Formula	Space group	Case	Theory	Remark	Result	measured
orthorhombic Tl4F3Br	Pmmm, No. 47	-	r²SCAN	doubtful	m_h* (harmonic average over directions) 0.406 m_e	-
rhombohedral In6AlSb7	R3m, No. 160	-	r²SCAN	doubtful: the gap is so narrow that the bands may be inverted	m_h* (harmonic average over directions) 0.044 m_e	-
wurtzite ZnTe	-	biaxially strained by -2.4% in the (10-10) plane	r²SCAN	-	m_h* (harmonic average over directions) 0.295 m_e; strain-induced change in total energy 10.62 meV/atom; direction-averaged in-plane stress σ_ip (positive for tension) -2.473 GPa	unstrained ZnTe (phase not stated): hole mass 0.6 m_e (directional geometric average mass)
tetragonal AgSc4AlSe8	P-42m, No. 111	uniaxial [100] strain of -1.2%	r²SCAN	-	m_h* (harmonic average over directions) 1.159 m_e; strain-induced change in total energy 0.238 meV/atom; uniaxial stress (+ tensile, − compressive) -0.198 GPa	-
cubic Ne	Fm-3m, No. 225	at a pressure of 4.5 GPa	r2SCAN+D3(BJ)	doubtful	m_h* (harmonic average over directions) 3.425 m_e	-
monoclinic B4SbAsP2	Pm, No. 6	strained +1.5% in shear between [010] and [001]	GGA-PBEsol	doubtful: the gap is so narrow that the bands may be inverted	m_h* (harmonic average over directions) 0.339 m_e	-
monoclinic W3MoSe4Te4	Cm, No. 8	+2% [100] uniaxial strain, lateral dimensions fixed	r2SCAN+D3(BJ)	doubtful	m_h* (harmonic average over directions) 1.241 m_e	-
monoclinic GeH2Br2	C2/m, No. 12	in the GeH2Cl2 lattice	r2SCAN+rVV10	doubtful	m_h* (harmonic average over directions) 1.480 m_e	-
orthorhombic Sc5Ga3N8	C222, No. 21	-	r²SCAN	-	m_h* (harmonic average over directions) 0.470 m_e; median optical transition energy 5.893 eV	-
CO2	P42/mnm	at 4 GPa	r2SCAN+D3(BJ)	doubtful	m_h* (harmonic average over directions) 2.047 m_e	-
C15H15N3O2	P-1	at 4 GPa	vdW-DF-C09	-	m_h* (harmonic average over directions) 2.257 m_e	-
orthorhombic LaTaO4	-	uniaxial [100] strain of -3%	r²SCAN	-	m_h* (harmonic average over directions) 2.248 m_e; strain-induced change in total energy 12.54 meV/atom; uniaxial stress (+ tensile, − compressive) -9.275 GPa	-
triclinic CuMnO2	P-1, No. 2	biaxially strained by +1% in the (001) plane	r²SCAN	-	m_h* (harmonic average over directions) 2.055 m_e; highest spin moment of any atom 3.713 Bohr magnetons; strain-induced change in total energy 1.196 meV/atom; direction-averaged in-plane stress σ_ip (positive for tension) 1.978 GPa	unstrained CuMnO2 (triclinic, magnetically ordered, P-1): ordered moment 3.05 μB (powder, for Mn, earlier neutron diffraction)
triclinic CH3N3O2Se	P-1, No. 2	in the CH3N3O2S lattice	LDA	doubtful	m_h* (harmonic average over directions) 3.964 m_e	-
tetragonal Hf3SiO8	I-42m, No. 121	-	vdW-DF	-	m_h* (harmonic average over directions) 2.362 m_e	-
orthorhombic TlKS	Pnma, No. 62	-	LDA	doubtful: it relaxed to a cell whose proportions differ from the given one's by over 8%	m_h* (harmonic average over directions) 1.222 m_e	-